Computed values

PBEsol gives Mg3CdO4 [Cm] (at 6 GPa) a computed lowest direct band-gap energy E_dir of 1.579 eV.

r²SCAN gives trigonal GaAlNAs [No. 156] ((0001) biaxial strain, ε = +2%) (remark: without LO-TO splitting) a highest optical phonon frequency at Γ of 675 cm⁻¹.

PBE gives cubic CuAl2 [No. 225] (same cell size and shape as AuAl2) an electronic DOS in a window of about ±0.2 eV centered on the Fermi energy of 0.341 states/eV per atom, a mean Fermi speed of 10.68 10⁵ m/s, a G_Hill of 36.26 GPa, a Hill Young's modulus EH of 85.57 GPa, an elastic tensor component C11 of 79.81 GPa and an elastic tensor component C12 of 26.91 GPa. In the lab, unstrained CuAl2 (I4/mcm) shows a shear modulus of 41.4 GPa (4.2 K, ultrasonic pulse-echo). In the lab, unstrained CuAl2 (theta phase, I4/mcm) shows a Young's modulus of 109.9 GPa (4.2 K, pulse-echo-overlap ultrasound).

PBEsol predicts that L10 PdZn [No. 123] has an electronic DOS in a window of about ±0.2 eV centered on the Fermi energy of 0.211 states/eV per atom and a mean Fermi speed of 11.49 10⁵ m/s.

PBE gives monoclinic KNaH2S2 [No. 6] ((001) biaxial strain, ε = -0.5%) a ΔE vs. the undeformed cell of 0.057 meV atom⁻¹ and a ⟨σ∥⟩ (tension positive) of -0.085 GPa.

r²SCAN predicts that cubic AuAl3 [No. 225] (remark: doubtful) has an electronic DOS in a window of about ±0.2 eV centered on the Fermi energy of 0.314 states/eV per atom.

GFN1-xTB (tight binding) predicts that monoclinic Ge3C [No. 12] (remark: without LO-TO splitting) has a highest optical phonon frequency at Γ of 966 cm⁻¹.

MACE-MPA-0+D3(BJ) (machine-learned potential) gives rhombohedral CuBiAsCl [No. 160] an elastic tensor component C11 of 39.65 GPa, an elastic tensor component C12 of 22.40 GPa, an elastic tensor component C13 of 7.37 GPa, an elastic tensor component C33 of 28.80 GPa and an elastic tensor component C44 of -4.53 GPa.